First-principles data

hexagonal InGaO3 by GGA-PBE -> volume per atom 12.1 A^3/atom; vs observed: volume = 11.42 Å³/atom (diffraction)
ordered Sn0.125Ge0.75Si0.125 in P3m1, #156 by PET-MAD-S 1.6 (machine-learned potential) -> volume per atom 24.1 A^3/atom
RuNi3Ge3Si in Pm, -1.2% biaxial strain in the (001) plane by GGA-PBE -> volume per atom 13.6 A^3/atom
ordered Sc0.25In0.25Al0.5N in I-4, #82, -1% isotropic strain within the (001) plane by LDA -> volume per atom 12.1 A^3/atom
ordered PdGe0.5Si0.5 in Pmc21, #26 by GGA-PBE -> theoretical band gap 0.00 eV
PbSb2S2Te2 in R-3m, #166 by rVV10 -> stiffness matrix element C44 23.03 GPa, Poisson's ratio νH in the Hill approximation 0.261
Sn2S3Se in Ima2 by GGA-PBE -> volume per atom 25.2 A^3/atom
B1 indium nitride by r²SCAN -> theoretical band gap 0.44 eV; vs observed: InN (P63mc): band gap = 0.7 eV (photoluminescence)
ScB5N6 in Amm2, #38, cell parameters taken from AlB5N6 by r²SCAN+rVV10 -> theoretical band gap 1.00 eV
ordered Ta0.5Nb0.5As0.5P0.5 in Imm2, #44, +1.5% isotropic strain within the (001) plane by GGA-PBEsol (remark: doubtful: the average over energy may be far from the value at the Fermi level itself, and can even change the other way) -> mean density of states in a window of roughly ±0.2 eV centred on EF 0.170 states/eV per atom
Hf2ZrSnSe8, two-dimensional (2D) nanosheet, biaxially strained in plane by -1% by LDA -> theoretical band gap 0.00 eV
rock-salt cupric oxide by LDA -> ΔEf -0.65 eV per atom; vs observed: CuO (tenorite, C2/c): formation enthalpy = -157.3 kJ/mol, or -0.8152 eV/atom (298 K)
Ga6AlSb7 in Imm2, #44 by r²SCAN -> ΔEf -0.23 eV per atom
Zn3SeTe2 in P3m1, #156, -1% isotropic strain within the (0001) plane by Stillinger-Weber (force field) -> volume per atom 26.1 A^3/atom
ordered Cd0.5Hg0.5Cu2SiSe4 in Pm, #6 by GGA-PBE (remark: doubtful: it includes the strain energy of another functional's geometry) -> ΔEf -0.32 eV per atom
VTaO4 in Cmmm, #65 by MACE-MPA-0 (machine-learned potential) -> Voigt–Reuss–Hill shear modulus 74.86 GPa, isotropic Young's modulus in the Voigt–Reuss–Hill (VRH) scheme 197.8 GPa, Poisson's ratio νH in the Hill approximation 0.321, longitudinal wave velocity of the polycrystalline aggregate 6.326 km/s, isotropic aggregate VS 3.249 km/s, elastic Debye temperature θD 479.3 K
Mo3FeN4 in P2/m, #10, +3% [010] uniaxial strain by GGA-PBEsol -> mean density of states in a window of roughly ±0.2 eV centred on EF 0.594 states/eV per atom, spin polarization around the Fermi energy 1.53 %, maximum spin magnetic moment on a single atom 2.512 Bohr magnetons
PbGe in P63mc by r²SCAN -> volume per atom 31.8 A^3/atom
layered lithium cobalt oxide in R-3m, #166 by r²SCANh -> theoretical minimum direct band gap 3.240 eV
Co3NiSi8 in Cmmm, #65, uniaxial [100] strain of +2%, laterally clamped by GGA-PBE -> mean density of states in a window of roughly ±0.4 eV centred on EF 0.292 states/eV per atom, total energy per atom referenced to zero strain 4.188 meV/atom, axial stress under uniaxial loading (tensile positive) 5.451 GPa
Mg2CdZn3O6 in P3m1, #156, (11-20) in-plane biaxial strain of +2.4%, no out-of-plane cell relaxation by GGA-PBEsol -> theoretical band gap 1.05 eV
Co15Al4 in P4/mmm, #123, (001) in-plane biaxial strain of -3%, no out-of-plane cell relaxation by GGA-PBEsol -> mean density of states in a window of roughly ±0.4 eV centred on EF 1.477 states/eV per atom, spin polarization around the Fermi energy -53.26 %, maximum spin magnetic moment on a single atom 1.691 Bohr magnetons, half-trace of the in-plane stress tensor (compression negative) -13.67 GPa
ordered Mg0.5Zn0.5Se in P63mc, #186, +3.6% isotropic strain within the (0001) plane by GGA-PBE -> theoretical minimum direct band gap 1.165 eV
silica in P6222, #180, [1-100], [11-20] shear strain component = +0.75% by PW91 -> theoretical minimum direct band gap 5.934 eV; vs observed: unstrained SiO2 (P42/mnm): optical gap = 8.75 eV (single crystal, 290 K, optical absorption threshold)
FePt2Mn in Pmmm, #47, -2% [010] uniaxial strain by GGA-PBEsol -> total magnetic moment per atom 0.00 μB/atom
Ge5SSe9 in P3m1 by PET-OMAD-S (machine-learned potential) (remark: doubtful: it includes the strain energy of another functional's geometry) -> ΔEf -0.17 eV per atom
alpha-gallium oxide in R-3c, #167, -0.8% isotropic strain within the (0001) plane by GGA-PBEsol -> length of lattice vector a 4.966 Å, lattice constant c 13.54 Å, density ρ 6.457 g/cm^3, average nearest-neighbor distance ⟨dNN⟩ 1.924 Å, distance from oxygen to the closest atom in its first coordination shell 1.924 Å, longest center-to-vertex distance in the O coordination polyhedron 2.074 Å; vs observed: unstrained Ga2O3 (α (corundum type), R-3c): a = 4.979, c = 13.429 Å (297 K, X-ray diffraction); unstrained Ga2O3 (α, R-3c): density = 6.44 g/cm³ (X-ray density)
Pb2TiSnO6 in P4mm, #99 by GGA-PBEsol -> volume per atom 13.0 A^3/atom
SrSn3 in Pm-3m, #221, cell parameters taken from SrPb3 by MACE-MPA-0 (machine-learned potential) -> Voigt–Reuss–Hill shear modulus 14.75 GPa, isotropic Young's modulus in the Voigt–Reuss–Hill (VRH) scheme 36.77 GPa, stiffness matrix element C11 38.58 GPa, stiffness matrix element C12 17.04 GPa, stiffness matrix element C44 18.20 GPa, Poisson's ratio νH in the Hill approximation 0.247
orthorhombic magnesium silicon nitride by WC (remark: doubtful: it includes the strain energy of another functional's geometry) -> ΔEf -1.30 eV per atom
titanium monosulfide in P63/mmc, #194, +1.5% isotropic strain within the (0001) plane by r²SCAN -> min. optical phonon freq. at Γ (imag. as negative) 239.2 cm⁻¹
La2AuCoSb4 in P-4m2, #115 by WC -> total magnetic moment per atom 0.22 μB/atom